| formula | symmetry | case | theory | remark | computed band gap [eV] | experimental value |
|---|---|---|---|---|---|---|
| HgS3SeZn3 | P3m1 | - | HSE06@PBE | - | 1.91 | - |
| SnSi9 | I-4m2 | - | HSE06 hybrid DFT | - | 0.83 | - |
| indium gallium aluminum antimonide In3GaAlSb5 | R3m | - | DFT (PBEsol) | - | 0.00 | - |
| ilmenite-type manganese metastannate | R-3 | under biaxial strain of +3% in the (0001) plane, other dimensions fixed | HSE06 hybrid DFT | doubtful: the step to a band edge, which was taken from another method's bands, may not hold here | 2.03 | - |
| manganese iron oxide MnFeO3 | R3c | pressure: 3 GPa | DFT (PBE) | - | 0.00 | - |
| Al2As4BIn | P3m1 | - | DFT (PBEsol) | - | 0.00 | - |
| sodium lithium fluoride NaLi2F3 | Immm | pressure: 1.5 GPa | HSE06@PBE | - | 9.96 | - |
| ordered Zr0.5Hf0.5O2 | P4/mmm | - | HSEsol | - | 4.83 | - |
| magnesium gallium indium oxide MgGaInO4 | Imma | - | DFT-LDA | - | 2.17 | - |
| YLuAl2O6 | P-3m1 | +3.6% uniaxial strain along [0001], other dimensions held | HSE06@PBE | - | 5.20 | - |
| Ca-Mg-Bi compound CaMg2Bi2 | P-3m1 | uniaxial [11-20] strain of -3% | B3LYP | - | 1.71 | - |
| AsBrCu2 | P3m1 | - | rSCAN | - | 0.00 | - |
| cubic SrSnO3 | Pm-3m | -1% uniaxial strain along [001] | HSE06@PBE | - | 2.77 | unstrained SrSnO3 (Pnma): band gap 4.1 eV |
| antimony sulfobromide (SbSBr) | Pnma | under biaxial strain of +0.75% in the (001) plane | HSE06@PBE | - | 2.28 | unstrained SbSBr (SbSI type, Pnma): band gap 2.22 eV |
| beta-NOTa | - | uniaxial [001] strain of -2.4% | PBE0@PBE | - | 3.86 | unstrained NOTa (P21/c): band gap 2.4 eV (powder, metal-loaded photocatalyst) |
| cadmium indium aluminum selenide CdInAlSe4 | - | sheet, lattice parameters set to CdInAlS4 values | TPSS | - | 0.67 | - |
| zinc-blende GaAs | F-43m | - | GW (G0W0 from PBE) | - | 1.21 | band gap 1.4 eV (300 K) |
| Co-Ni-Cu-Al compound CoNiCuAl3 | P4mm | lattice parameters set to PtNiCuAl3 values | DFT (PBEsol) | - | 0.00 | - |
| Al4Te2SeS | P3m1 | -1% uniaxial strain along [1-100] | DFT-LDA | - | 0.72 | - |
| Al3Ga3WO12 | R3 | - | DFT (PBE) | - | 3.05 | - |
| magnesium zinc cadmium oxide MgZn4CdO6 | C2 | - | PBE+D3 | - | 0.80 | - |
| strontium zirconium tin oxide Sr2ZrSnO6 | P4/mbm | - | mBJ | - | 4.36 | - |
| 4H-zinc sulfide | P6_3mc | initial space group P63mc, form 2 | HSE06@PBE | - | 3.37 | band gap 3.85 eV (4H) |
| SnSiC2 | P63mc | -2.4% biaxial strain in the (0001) plane, other dimensions held | DFT (PBE) | - | 0.94 | - |